B11 CuTi, P = 8 GPa; PET-OMAD-S (machine-learned potential); cell volume per atom: 13.1 Å³/atom; vs expt.: CuTi (P4/nmm) at ambient pressure: volume = 14.22 Å³/atom (diffraction)
β-NaFeO2-type lithium selenoindate, ε$_{biax}$ = -2% in the (010) plane; WC; cell volume per atom: 25.9 Å³/atom
Hg$_{3}$S$_{2}$Se (space group C2); PET-OMAD-S+D3(BJ) (machine-learned potential); cell volume per atom: 22.2 Å³/atom
SrCaTi2O6 (space group Cmmm), -1% biaxial strain in the (001) plane; PBE; cell volume per atom: 11.8 Å³/atom
TiSi2O6 (space group C222), +1% biaxial strain in the (001) plane; rigid-ion Morse (force field); cell volume per atom: 15.6 Å³/atom
AuNaC$_{2}$N$_{2}$ (space group R-3), P = 5 GPa; r²SCAN+rVV10; cell volume per atom: 14.5 Å³/atom
E-phase NiTiSi, ε$_{biax}$ = +1.5% in the (001) plane; AM05; cell volume per atom: 13.1 Å³/atom; vs expt.: unstrained NiTiSi (Pnma): volume = 13.19 Å³/atom (diffraction)
InAg$_{7}$AuSb (space group Pm); PBEsol; cell volume per atom: 18.7 Å³/atom